Calculated properties

At the DFT-r2SCAN level, Ga substituting for Si in 3C-SiC in F-43m (1 in 16) (remark: doubtful) shows a M_tot per cell of 0.340 μ_B and a largest on-site spin moment of 0.025 μ_B.
According to PBEsol+D3(BJ), an atomically thin sheet of trigonal ordered In0.5Ga0.5Se in P-3m1, trigonal (1L nanosheet) (remark: doubtful: it includes the strain energy of another functional's geometry) has a formation enthalpy of -0.4 eV/atom.
At the WC level, an atomically thin sheet of monoclinic W2MoS6 in Cm, monoclinic (3-layer slab) (remark: doubtful) shows an electron affinity (EA) of 4.1 eV.
At the HSE06@PBE level, monoclinic ordered In0.5Ga0.5N(010) surface in Cm, monoclinic (thickness t = 6.7 Å) shows a calculated E_g of 1.8 eV. When In0.5Ga0.5N (alloy, wurtzite, P63mc) is measured, the band gap is 1.75 eV (film, 295 K, optical absorption).